[r2SCAN] Fe₃Ni intermetallic (P4/mmm): volume = 11.6 Å³/atom
[r2SCAN+rVV10] 2H-TaS2 (P63/mmc): volume = 19.7 Å³/atom; vs experiment: volume 19.18 Å³/atom (diffraction)
[PBEsol] YRu2Cd3 (P6/mmm): volume = 19.4 Å³/atom
[PBEsol] MgCdZn₅O₇ (magnesium cadmium zinc oxide) (R3m): volume = 12.4 Å³/atom